| Compound | Symmetry | Case | Method | Remark | Result | expt. |
|---|---|---|---|---|---|---|
| KBa$_{4}$Sb$_{3}$O | I4/mcm, no. 140 | - | GGA-PBE | - | atomic volume 37.1 Å³/atom | - |
| C36 Laves phase NbCo$_{2}$ | - | +2.4% [1$\bar{1}$00] uniaxial strain | r²SCAN | - | a 4.795 Å; c lattice constant 15.31 Å; ρ 9.331 g/cm^3; mean nearest-neighbor separation 2.475 Å; smallest first-neighbour distance of cobalt 2.316 Å; d$_{max}$ from Co to its first coordination shell 2.420 Å | unstrained NbCo2 (C36, P63/mmc): a = 4.74, c = 15.46 Å |
| Ni$_{2}$Cu$_{3}$ | R$\bar{3}$m, no. 166 | +3% [0001] uniaxial strain | AM05 | doubtful | maximum atom-resolved spin moment 0.000 μ_B | - |
| CuC$_{2}$N$_{2}$Te$_{2}$ | C2/m, no. 12 | - | PBE+D3(BJ) | - | average distance from the Te site to its first coordination shell 2.029 Å | - |
| HfSeTe | - | sheet, fixed WSeTe cell | GGA-PBEsol | doubtful | work function 4.33 eV | - |
| FeNbTe4 | Pm | -1.5% biaxial strain in the (001) plane | rev-vdW-DF2 | doubtful | E$_{strain}$ 4.099 meV/atom | - |
| CaCdZn$_{2}$O$_{4}$ | Amm2, no. 38 | +3% biaxial (010) strain at constant perpendicular cell length | HSE | - | computed band gap 2.21 eV | - |
| PtTe$_{2}$ | - | sheet, uniaxial ε = +1.5% along the shortest lattice translation | r²SCAN | - | E$_{vac}$ − E$_{VBM}$ 4.89 eV | - |
| Re2Mn4O9 | P-3c1 | - | PBE+U | - | atomic volume 11.7 Å³/atom | - |
| cubic SrTiO3 | Pm-3m | -0.5% uniaxial strain along [001] | PET-OMat-S (machine-learned potential) | - | atomic volume 12.2 Å³/atom | unstrained SrTiO3 (Pm-3m): volume = 11.91 Å³/atom (diffraction) |
| Ga$_{2}$AlP$_{2}$Sb | P3m1, no. 156 | - | WC | - | atomic volume 23.1 Å³/atom | - |
| H2CdSiO4 | Pm | - | GGA-PBEsol | - | computed band gap 2.27 eV | - |
| Co$_{4}$Ag$_{3}$Al$_{7}$ | P3m1, no. 156 | - | r²SCAN | - | electronic DOS in a window of about ±0.4 eV centered on the Fermi energy 0.420 states/eV per atom; spin polarisation near the Fermi level -31.41 %; maximum atom-resolved spin moment 1.624 μ_B | - |
| PbSrZr$_{2}$O$_{6}$ | Pmm2, no. 25 | - | GGA-PBE | - | bulk modulus K 118 GPa | - |
| Ga$_{2}$AlNAs$_{2}$ | P3m1, no. 156 | - | GGA-PBEsol | - | electronic DOS in a window of about ±0.2 eV centered on the Fermi energy 0.073 states/eV per atom; Voigt–Reuss–Hill shear modulus 38.68 GPa; VRH-averaged elastic modulus E 101.3 GPa; single-crystal elastic constant C11 134.1 GPa; single-crystal elastic constant C12 70.56 GPa; single-crystal elastic constant C13 50.04 GPa | - |
| ordered W$_{0.5}$Mo$_{0.5}$S$_{2}$ | - | sheet | HSE06@PBE | - | E$_{vac}$ − E$_{VBM}$ 6.03 eV | - |
| HfZrTi2O8 | C2/m | - | GGA-PBEsol | - | atomic volume 10.2 Å³/atom | - |
| GaAl$_{5}$As$_{6}$ | Pmm2, no. 25 | biaxial ε$_{∥}$ = -3%, (001) plane | GFN1-xTB (tight binding) | - | atomic volume 21.5 Å³/atom | - |
| LaGaIn$_{2}$O$_{6}$ | R3, no. 146 | - | GGA-PBE | - | m$_{e}$* 0.25 m_0 | - |
| In4SeS3 | Pm | - | GGA-PBEsol | - | m$_{e}$* 0.22 m_0 | - |
| Ag2Cu2Al | Immm | - | EAM (force field) | - | Voigt–Reuss–Hill shear modulus 31.65 GPa; VRH-averaged elastic modulus E 87.32 GPa; Poisson's ratio (Voigt–Reuss–Hill average) 0.379; polycrystalline longitudinal sound velocity 4.489 km/s; polycrystalline transverse sound velocity 1.980 km/s; Θ$_{D}$ (elastic) 268.6 K | - |
| Al$_{3}$P$_{2}$As | Imm2, no. 44 | biaxial ε$_{∥}$ = +0.8%, (001) plane | GLLB-SC | - | computed band gap 2.50 eV | - |
| Mg4HfSiO8 | C2/m | at 8 GPa | GGA-PBE | doubtful | directionally averaged hole effective mass (harmonic mean) 3.344 m_0 | - |
| RhGe | Pnma, no. 62 | +1.6% [100] uniaxial strain | GGA-PBEsol | - | atomic volume 14.9 Å³/atom | unstrained RhGe (Pnma): volume = 15.01 Å³/atom (diffraction) |